First-principles data

hexagonal Zr$_4$CuGaC$_2$ [P$\bar{6}$m2] was studied in DFT (PBEsol), where its volume equals 16.0 Å³ per atom. Within DFT (PBEsol), tetragonal CsNaMg$_2$Bi$_2$ [P4mm] (remark: doubtful: the gap is so narrow that the bands may be inverted) is found to have a hole mass (harmonic mean over directions) of 0.365 m_e. Within DFT (PBEsol), triclinic Lu$_3$AgO$_6$ [P$\bar{1}$] (remark: doubtful) is found to have a hole mass (harmonic mean over directions) of 1.370 m_e. B2 VRu [Pm$\bar{3}$m] (+2% biaxial strain parallel to (110)) was studied in rev-vdW-DF2, where its volume equals 13.6 Å³ per atom. In the lab, unstrained VRu (Pm-3m) shows a volume of 13.50 Å³/atom (diffraction). Within DFT (PBEsol), Cs2LiInCl6 [P-3m1] (-0.75% uniaxial strain along [1-100]) is found to have a volume of 27.9 Å³ per atom. When unstrained Cs2LiInCl6 (R-3m) is measured, the volume is 28.02 Å³/atom (diffraction). trigonal BaVBiO$_6$ [P312] was studied in B3PW91, where its theoretical band gap equals 2.51 eV. orthorhombic Sr$_3$SSe$_2$ [Immm] was studied in TM, where its hole mass (harmonic mean over directions) equals 0.483 m_e. monoclinic K$_2$SnSeTe [P2$_1$/m] was studied in hybrid DFT (HSE06), where its theoretical band gap equals 1.28 eV. Within DFT (r2SCAN), trigonal CsLiPtF$_6$ [P312] (keeping the RbLiPtF$_6$ lattice) is found to have a lowest optical phonon at the zone centre (negative if imaginary) of 50.33 cm⁻¹, a mean electronic relative permittivity of 2.299, a long-wavelength refractive index (mean over directions) of 1.516 and a birefringence (extraordinary less ordinary index) of -0.018. LiN3 [I4/mcm] was studied in DFT (r2SCAN), where its mean electron effective mass equals 1.01 electron masses. Within DFT (r2SCAN), tetragonal V$_2$Sn [I4/mmm] ((100) in-plane biaxial strain of +2%, no out-of-plane cell relaxation) is found to have a density of states within about 0.2 eV of the Fermi level of 0.640 states/eV per atom, a mean Fermi velocity of 3.345 10⁵ m/s, an energy relative to the unstrained cell of 13.05 meV/atom and a mean in-plane stress, positive in tension of 6.359 GPa. Within DFT (LDA), tetragonal BaIr$_2$Si$_2$ [I4/mmm] (remark: doubtful: it includes the strain energy of another functional's geometry) is found to have a formation energy of -0.83 eV per atom.